First-principles data

Formula & Space group & System & Method & Result & experiment \\
\hline
Mg$_{5}$B$_{3}$O$_{9}$F & #8 & - & HSE06 & calculated minimum vertical band gap 6.212 eV & - \\
C16H16N2Te4 & P-1 & - & HISS & calculated minimum vertical band gap 1.314 eV & - \\
Sb$_{2}$SSe$_{2}$ & #160 & - & HSE06+D3(BJ) & calculated minimum vertical band gap 0.693 eV & Sb2SSe2 (alloy, Pnma): band gap 1.25 eV (nanostructure, optical absorption) \\
C$_{14}$H$_{14}$Cl$_{2}$HgN$_{2}$O & #2 & - & DD-PBE0 & calculated minimum vertical band gap 4.085 eV & - \\
Pb$_{4}$SnS$_{2}$Se$_{3}$ & #166 & - & PBE0 & calculated minimum vertical band gap 1.068 eV & - \\
Ag$_{2}$CdSiSe$_{2}$Te$_{2}$ & #42 & +1% isotropic strain within the (001) plane & HSE06 & calculated minimum vertical band gap 1.014 eV; strain energy per atom 0.786 meV/atom; average in-plane normal stress (+ tensile, − compressive) 0.479 GPa & - \\
MgGeP2 & I-42d & +1% biaxial strain in the (001) plane & PBEsol & calculated minimum vertical band gap 1.194 eV & unstrained MgGeP2 (sphalerite, F-43m): band gap 2.0 eV \\
NaSnF$_{2}$I & #11 & - & LDA & calculated minimum vertical band gap 2.989 eV & - \\
Hf$_{2}$Zr$_{2}$SSe$_{7}$ & #156 & +3% isotropic strain within the (0001) plane & HSE06 & calculated minimum vertical band gap 1.716 eV & - \\
stannite Cu$_{2}$CdSnS$_{4}$ & - & +0.5% [100] uniaxial strain & r²SCANh & calculated minimum vertical band gap 1.037 eV & unstrained Cu2CdSnS4 (I-42m): band gap 1.38 eV \\
AlB$_{2}$N$_{3}$ & #8 & at 3 gigapascals & HSE06@PBE & calculated minimum vertical band gap 4.355 eV & - \\
CSe$_{2}$ & #136 & - & M06-SX & calculated minimum vertical band gap 3.325 eV & - \\